| Compound | System | Functional | Volume [Å³ per atom] | measured |
|---|---|---|---|---|
| B2 PdCu | periodic 1/1 multilayer | r2SCAN | 13 | PdCu (Pm-3m): volume 13.34 Å³/atom (diffraction) |